SnSe2 (P-3m1): calculated and measured properties

Lattice thermal conductivity at 300 K
- experiment: 6.9 W/(m K) (thermal conductivity, single crystal, in the basal plane, 300 K, laser flash)
- experiment: 0.9 W/(m K) (thermal conductivity, single crystal, along c, 300 K, laser flash)
- calculated, Boltzmann equation in PET-MAD, on a structure that the potential relaxed and DFT didn't, by the Boltzmann equation in a learned potential: 5.09 W/(m K)